Simulation summary

Crystal, Space group, Case, Method, Result, measured
In2BAlN4, I-4, -, MACE-MPA-0 (machine-learned potential), energy of formation -0.4 eV per atom, -
cubic VFe2Hf, Fm-3m, -, GGA-PBEsol, bulk modulus 202 GPa, -
orthorhombic Sr2Pt5Cd5, Amm2, -, AM05, density of states within about 0.4 eV of the Fermi level 0.413 states/eV per atom, -
stishovite (silica), -, -, PBE+U, volume 8 Å³ per atom, volume = 7.77 Å³/atom (diffraction)
orthorhombic In6AlGaS8, Amm2, under biaxial strain of +1.2% in the (010) plane, HSE06@PBE, calculated smallest direct gap 1.441 eV, -
tetragonal PbGeTi2O6, I4mm, under biaxial strain of -2% in the (001) plane, PBE+rVV10L, hole mass (harmonic mean over directions) 0.866 m_e, -
PSe, P-3m1, +1.5% uniaxial strain along [11-20], PBE+D3(BJ), calculated band gap 0.0 eV, -
Co3Pt2Ni3, Pm, +4.5% uniaxial strain along [010], GGA-PBEsol, net moment 1.0 μB per atom, -